We ran r2SCAN+D3(BJ)-ATM on KF2 [R-3m] and found that its volume is 21 Å³ per atom.
We ran GGA-PBEsol on AgScI4 [I-4] (at 3 GPa) and found that its volume is 33 Å³ per atom.
We ran GGA-PBEsol on B2AsSb [R3m] (+2.4% biaxial strain in the (0001) plane) and found that its volume is 16 Å³ per atom.
We ran HSE on SrAuBi [P-6m2] and found that its volume is 31 Å³ per atom. Experiment gives SrAuBi (P63/mmc) a volume of 28.80 Å³/atom (diffraction).
When SnSi7 [Cm] is calculated with r²SCAN, the volume is 22 Å³ per atom.
We ran MACE-MPA-0 (machine-learned potential) on NaCl-type CdS ((110)-plane biaxial strain: +0.5%) and found that its volume is 21 Å³ per atom. As measured, unstrained CdS (F-43m) has a volume of 24.81 Å³/atom (diffraction).
We ran GGA-PBEsol on Au3SnBi2 [I4/mmm] and found that its volume is 24 Å³ per atom.
When In3Al2P3As2 [R3m] (at 3 GPa) is calculated with GGA-PBEsol, the volume is 23 Å³ per atom.